YPdCd (P-62m): theory against experiment

Lattice constant c
- calculated, r2SCAN: 3.844 Å
- calculated, PBEsol: 3.858 Å
- experiment: 3.847 Å (Guinier powder X-ray diffraction)

Lattice constant a
- calculated, PBEsol: 7.514 Å
- calculated, r2SCAN: 7.559 Å
- experiment: 7.56 Å (Guinier powder X-ray diffraction)